DFT results

Compound; Space group; System; Theory; Remark; Result; experiment
IrNi7Ge2Si6; Pm; -; GGA-PBE; -; mean density of states in a window of roughly ±0.4 eV centred on EF 0.297 states/eV per atom; -
InGaAl4P4As2; C2; -; PET-OMAD-S (machine-learned potential); -; atomic volume 21.9 Å³ per atom; -
Rb2PdTe2; Immm; (1 0 0) surface plane, 4.0 Å thin film; optB88-vdW; -; work function Φ 3.59 eV; -
MgCd2S2Se; Cm; neutral Se vacancy, under -2.4% of biaxial strain in the (11-20) plane (on the ordered crystal's own axes), 24-atom cell; GGA-PBEsol; -; "mean radial displacement of the defect's first coordination shell (positive outward) -0.332 Å; largest displacement magnitude among host-lattice atoms 0.600 Å"; -
BaSr3Si8; R32; -; GGA-PBE; -; atomic volume 24.0 Å³ per atom; -
ZrCS; C2/m; -; PET-OMat-S (machine-learned potential); -; atomic volume 15.1 Å³ per atom; -
Hf3ZrO8; P21; -; PBE0@PBE; -; calculated E_gap 6.48 eV; -
NiIBr; R3m; sheet, 2-layer; rev-vdW-DF2; -; total magnetic moment per atom 0.66 Bohr magnetons per atom; -
ZnCdO2; P4/mmm; -; PBE+D4; -; highest Γ-point phonon frequency of the simulation cell 470.8 cm-1; -
Sb2SeTe2; Pm; (0 1 0) surface plane, 10.5 Å thin film; HSE06; -; calculated E_gap 0.58 eV; bulk Sb2SeTe2 (alloy, R-3m): band gap 0.24 eV (300 K, infrared transmission)
hexagonal GaTe; P63/mmc; -; rev-vdW-DF2; -; atomic volume 30.8 Å³ per atom; GaTe (C2/m): volume 29.94 Å³/atom (diffraction)
BiSbGa2Te6; Pm; -; LDA; doubtful: the gap is so narrow that the bands may be crossed or inverted; calculated E_gap 0.07 eV; -
Ce3ZrO8; Pm-3m; -; r²SCAN; -; atomic volume 12.8 Å³ per atom; -
InAl2P3; Imm2; (1 0 0) surface plane, 7.9 Å thin film; r²SCAN; -; E_vac − E_CBM 4.06 eV; -
CuPd5P2As2; Fmm2; -; GGA-PBE; -; atomic volume 18.5 Å³ per atom; -
MgPb; -; (100) film, approximately 11 Å thick, indexed in the ordered unit cell, with Zn on the outermost Mg sites; LDA; -; work function Φ 4.28 eV; -
BaZrAg2Sb4; P4mm; substitutional Hf on the Zr site, 1 in every 4 substituted; LDA; doubtful; substitutional energy 0.60 eV; -
A15 Nb3Os; -; neutral Os-on-Nb antisite defect, supercell size: 32 atoms; GGA-PBE; -; mean density of states in a window of roughly ±0.4 eV centred on EF 0.695 states/eV per atom; -
PdNi; -; (100) film, approximately 13 Å thick, {111} in cubic notation; GGA-PBEsol; -; work function Φ 5.18 eV; -
Ti2MoSi6; C222; -; GGA-PBEsol; -; mean density of states in a window of roughly ±0.4 eV centred on EF 0.313 states/eV per atom; -
CdGa2O4 spinel; -; neutral O vacancy, 28-atom cell, chemical potentials of the pure elements; MACE-MPA-0 (machine-learned potential); -; E_form 4.13 eV; -
Ga2Al2SnO8; C2/m; neutral O vacancy (site 3 of 4), 39-atom cell, chemical potentials of the pure elements; BLYP+D3(BJ); doubtful: it includes the strain energy of another functional's geometry; E_form 6.06 eV; -
CSi4; P1; -; SevenNet-l3i5 (machine-learned potential); -; atomic volume 15.8 Å³ per atom; -
CoNiGeSi; Pmc21; (010) surface, 11.6 Å film; r²SCAN; -; work function Φ 4.35 eV; -
PaC2; I4/mmm; (0 0 1) surface plane, 9.1 Å thin film; r²SCAN; -; "average nearest-neighbor distance ⟨dNN⟩ 1.674 Å; film thickness (nucleus to nucleus) 7.372 Å; shortest interatomic distance d_min 1.354 Å"; -
AuCd; P-6m2; -; PET-MAD-S 1.6 (machine-learned potential); doubtful: it relaxed to a cell whose proportions differ from the given one's by over 8%; atomic volume 19.3 Å³ per atom; AuCd (Pm-3m): volume 18.30 Å³/atom (diffraction)
Mn; Fm-3m; (1 1 0) surface plane, 5.0 Å thin film; GGA-PBE; doubtful; mean density of states in a window of roughly ±0.2 eV centred on EF 2.087 states/eV per atom; -
TiTaSi4; F222; -; r²SCAN; -; mean density of states in a window of roughly ±0.2 eV centred on EF 0.246 states/eV per atom; -
orthorhombic WTe2; -; sheet, 1-layer; LDA; -; work function Φ 4.64 eV; WTe2 (Pmn21): work function 4.9 eV ((001) face, laser ARPES)
PtNi3Si4; Pm; neutral Si-on-Ni antisite defect (site 2 of 3), 32-atom cell, chemical potentials of the pure elements; GGA-PBEsol; -; E_form 2.66 eV; -
LaNi2P2; I4/mmm; (1 0 0) surface plane, 7.9 Å thin film; r²SCAN; -; work function Φ 3.83 eV; -
AuCuIn2; P-3m1; (10-10) surface, 14.6 Å film; AM05; doubtful: it includes the strain energy of another functional's geometry; surface energy σ 0.92 J/m2; -